formula	symmetry	case	method	remark	result	experimental value
tetragonal SnCuPF	No. 123	-	DFT (r2SCAN)	-	density of states within about 0.4 eV of the Fermi level 0.161 states/eV per atom	-
monoclinic ordered Hf0.5Zr0.25Ti0.25Si2	No. 6	-	DFT (LDA)	-	density of states within about 0.4 eV of the Fermi level 0.251 states/eV per atom	-
B31 NiSi	-	(001) slab, 11.2 Å film	DFT-PBEsol	doubtful: it includes the strain energy of another functional's geometry	surface energy 2.18 J/m2	-
MgZnO2	R-3m	Au substituting for Zn, under -1.5% of biaxial strain in the (0001) plane ({111} on the underlying cubic axes), 6.25% Au	hybrid DFT (HSE06)	doubtful	calculated widest gap near the Fermi level 1.874 eV	MgZnO2 (alloy, P63mc): band gap = 4.5 eV (film)